Simulation summary

In the lab, CaNiN (P42/mmc) shows a volume of 14.98 Å³/atom (diffraction). r2SCAN meta-GGA predicts that CaNiN [P4/mmm] has a volume of 14.8 Å³/atom.

r2SCAN, at 300 K with vibrations gives TmNiSn [Pnma] a volume at 300 K with vibrations by r2SCAN of 19.69 Å³ per atom.

r2SCAN meta-GGA predicts that LiMgVO4 [Imma] has an electronic permittivity of 3.58, a lowest optical vibration of 170 cm⁻¹, a highest vibration at Γ, with the longitudinal shift of 943 cm⁻¹ and a frequency of Li in step with its own copies of 359 cm⁻¹.

r2SCAN+rVV10 predicts that Hg2SiSe4 [I-4] has a mean electron effective mass of 0.15 m_e.

r2SCAN+rVV10, for the best-conducting or the mean polarisation predicts that PdBr2F [Immm] has an energy of the lowest plasmon for the best-conducting or the mean polarisation of 3.37 eV.

r2SCAN+rVV10 predicts that AgBiSCl2 [Cmcm] has a net magnetic moment of 0.00 μB/atom.

r2SCAN meta-GGA predicts that LiHg3S3I [R3m] has a net magnetic moment of 0.00 μB/atom.

r2SCAN+rVV10 predicts that CsSrBiCl6 [P312] has a net magnetic moment of 0.00 μB/atom.

r2SCAN meta-GGA gives CsAcZr2O6 [Pmma] a theoretical least direct gap of 3.56 eV.

r2SCAN, from the optical spectrum gives Mg3NiPt2Sn3 [Imm2] a plasma energy of the free electrons of 6.33 eV.

the Bethe-Salpeter equation (on r2SCAN's bands) predicts that Li2CrO4 [Cmcm] has a binding energy of the lowest singlet exciton by the Bethe-Salpeter equation of 2.318 eV, a height of the first bright exciton above the lowest singlet of 526 meV, a total oscillator strength of the first bright exciton of 0.26 per nm³, a best-polarised oscillator strength of the first bright exciton of 0.8 per nm³ and a height of the lowest singlet exciton above the lowest triplet of 329.2 meV.

DFT-LDA predicts that CsBF4 [F-43m] has an electronic permittivity of 2.00, a lowest optical vibration at Γ of 63 cm⁻¹, a highest vibration at Γ, with the longitudinal shift of 1134 cm⁻¹ and a width of negative permittivity between 770 and 1250 cm⁻¹ of 68 cm⁻¹.